How well do first-principles methods describe inverse Heusler Fe2CoGe?

Net moment
- measured: 1.35 μB (saturation moment per atom, polycrystal, 5 K, SQUID magnetometry at 5 T)
- measured: 1.25 μB (saturation moment per atom, polycrystal, 5 K, SQUID magnetometry at 5 T)
- calculated, r²SCAN+SOC: 1.42 μB/atom
- calculated, BEEF-vdW: 1.293 μB/atom
- calculated, OFR2: 1.289 μB/atom
- calculated, HSE06: 1.707 μB/atom
- calculated, PBEsol: 1.248 μB/atom
- calculated, AM05: 1.235 μB/atom
- calculated, rMS-RPBEl: 1.261 μB/atom
- calculated, revTPSS: 1.262 μB/atom
- calculated, PBE: 1.275 μB/atom
- calculated, LAK: 1.603 μB/atom
- calculated, TASK: 1.603 μB/atom
- calculated, r2SCAN: 1.47 μB/atom
- calculated, LDA: 1.193 μB/atom
- calculated, MS-B86bl: 1.259 μB/atom

Lattice constant a
- measured: 5.76 Å (polycrystal, 295 K, X-ray diffraction)
- measured: 5.78 Å (polycrystal, 295 K, X-ray diffraction)
- calculated, r2SCAN: 5.689 Å
- calculated, PBEsol: 5.632 Å